Computed values

[HSEsol] orthorhombic YbCo₂Si₂ [Fmmm, #69]: computed band gap = 0.0 eV
[PBEsol] orthorhombic Hf₆Fe₂CoN₆ [Fmmm, #69]: volume = 11 Å³ per atom
[r2SCAN] tetragonal Sc₄CPb₂ [I4/mmm, #139]: lattice constant a = 4.478 Å, lattice constant c = 15.07 Å, density = 6.659 g/cm³, mean distance to the nearest neighbour = 2.489 Å, mean distance from Pb to its 9 nearest neighbours = 3.137 Å
[PBEsol] hexagonal ScPd₂Zn₃ [P6/mmm, #191]: density of states within about 0.4 eV of the Fermi level = 0.542 states/eV per atom
[r2SCAN+SOC] TaNbWRu [F-43m], (110) surface, 4.5 Å film: computed band gap = 0.0 eV
[r2SCAN+D3(BJ)] alpha-Li₂O, substitutional arsenic impurity at the oxygen site, 1 out of 16: net spin moment of the cell = 1 μB, largest spin moment on one atom = 0.347 μB
[r2SCAN] SrGa4O7 [C2/c]: computed widest gap near the Fermi level = 3.211 eV, computed gap between filled and empty levels = 3.211 eV
[PBEsol] Pr2Fe2O3Se2 [I4/mmm] (remark: doubtful): lattice constant c = 17.91 Å [experiment: c = 18.448 Å (powder, 295 K, X-ray Rietveld refinement)]